DFT results

When GaBO3 (space group #15) is calculated with DFT-PBE, the cell volume per atom is 8.4 Å³/atom. Measurements on GaBO3 (R-3c) find a volume of 8.53 Å³/atom (100 K, diffraction).

When BaCoNi4As3 (space group #63) is calculated with DFT (r2SCAN), the cell volume per atom is 15.5 Å³/atom.

When Cs4LiCl5 (space group P4/m) is calculated with r2SCAN+rVV10, the cell volume per atom is 32.3 Å³/atom.

We ran DFT (r2SCAN) on Rb2Li2GeO4 (space group #2) and found that its cell volume per atom is 15.0 Å³/atom.

We ran DFT (r2SCAN) on InSnPN4 (space group #82) and found that its cell volume per atom is 13.8 Å³/atom.

When Li2CaEu2F8 (space group #139) is calculated with DFT (r2SCAN), the cell volume per atom is 12.6 Å³/atom.

When Na3AuP2 (space group #2) is calculated with DFT-PBE, the cell volume per atom is 25.8 Å³/atom.

We ran r2SCAN+rVV10 on RaI2 (space group #62) and found that its cell volume per atom is 44.3 Å³/atom.

We ran DFT (r2SCAN) on Hf2S (space group #194) and found that its cell volume per atom is 19.3 Å³/atom.

We ran DFT (r2SCAN) on Ca3Zn4Si2 (space group #5) (no spin) and found that its cell volume per atom is 19.9 Å³/atom.

When LuMnGa (space group #38) is calculated with DFT (r2SCAN), the cell volume per atom is 19.4 Å³/atom.

We ran DFT-PBE on Y2AlGe2 (space group #71) and found that its cell volume per atom is 21.6 Å³/atom.